{"formula": "TlScZr₂O₆", "sg": "Amm2, #38", "xc": "MACE-MPA-0 (machine-learned potential)", "cell volume per atom [A^3/atom]": 21}
{"formula": "bunsenite (nickel(II) oxide)", "case": "(110) biaxial strain, ε = -2%", "experimental value": "unstrained NiO (Fm-3m): volume 9.08 Å³/atom (diffraction)", "xc": "MACE-MPA-0 (machine-learned potential)", "cell volume per atom [A^3/atom]": 9}
{"formula": "Hf2NbTi3C6", "sg": "C2/m", "case": "-1.2% biaxial strain in the (001) plane", "xc": "MACE-MPA-0 (machine-learned potential)", "cell volume per atom [A^3/atom]": 11}
{"formula": "SnSrTi₂O₆", "sg": "P4mm, #99", "xc": "PBE+U", "effective mass of electrons [m_0]": 1.03}
{"formula": "TiSnO₄", "sg": "Pnc2, #30", "xc": "PET-OMAD-S (machine-learned potential)", "cell volume per atom [A^3/atom]": 11}
{"formula": "La₂BiFeO₆", "sg": "R3̄, #148", "xc": "DFT (PBEsol)", "remark": "doubtful", "largest on-site spin moment [μB]": 3.859}
{"formula": "α-scandium", "xc": "SevenNet-0 (machine-learned potential)", "wavenumber of the lowest-lying optical phonon at the Brillouin zone centre (negative if imaginary) [1/cm]": 84.20}
{"formula": "ScPb2NbO6", "sg": "Pmm2", "case": "+1.5% shear strain between [010] and [001]", "xc": "SevenNet-0 (machine-learned potential)", "remark": "doubtful: the cells may differ in a second way, such as a distortion that only some of them made, so their differences needn't come from the stated change", "strain energy per atom [meV/atom]": 0.379, "shear component of the stress tensor [GPa]": 0.564}
{"formula": "Y₂Mn₂O₇", "sg": "Fd3̄m, #227", "case": "(001) biaxial strain, ε = +0.75%", "xc": "DFT (PBEsol)", "effective mass of electrons [m_0]": 1.09}
{"formula": "Cu3Au-type NiPt₃", "xc": "r2SCAN meta-GGA", "remark": "without LO-TO splitting", "highest phonon wavenumber at q = 0 (without LO–TO splitting) [1/cm]": 204}
{"formula": "beta-Ge3N4", "sg": "P63/m", "case": "+1% uniaxial strain along [1-100]", "xc": "HSE06@PBE", "computed electronic band gap [eV]": 3.6}
{"formula": "α-MoSi2", "sg": "I4/mmm", "case": "+2.4% uniaxial strain along [001], other dimensions held", "experimental value": "unstrained MoSi2 (I4/mmm): highest zone-centre phonon 440 cm⁻¹ (Raman scattering)", "xc": "DFT (PBE)", "remark": "without LO-TO splitting", "highest phonon wavenumber at q = 0 (without LO–TO splitting) [1/cm]": 388}
{"formula": "θ-CuGa₂", "sg": "P4/mmm, #123", "case": "(001) biaxial strain, ε = -2.25%", "xc": "PW91", "D(E) averaged from about 0.2 eV below to about 0.2 eV above E_F [states/eV per atom]": 0.255, "Fermi velocity averaged over the Fermi surface [10⁵ m/s]": 11.04}
{"formula": "ordered Cd₀.₅Zn₀.₅", "sg": "Fd3̄m, #227", "xc": "r2SCAN meta-GGA", "D(E) averaged from about 0.2 eV below to about 0.2 eV above E_F [states/eV per atom]": 0.337, "Fermi velocity averaged over the Fermi surface [10⁵ m/s]": 15.79}
{"formula": "Ca2AsCl", "sg": "P3m1", "case": "+3% biaxial strain in the (0001) plane", "xc": "r2SCAN meta-GGA", "computed minimum vertical band gap [eV]": 2.282}
{"formula": "ordered Ta₀.₇₅Nb₀.₂₅Ni₂", "sg": "P3m1, #156", "xc": "PET-OMat-S (machine-learned potential)", "remark": "without LO-TO splitting", "highest phonon wavenumber at q = 0 (without LO–TO splitting) [1/cm]": 380}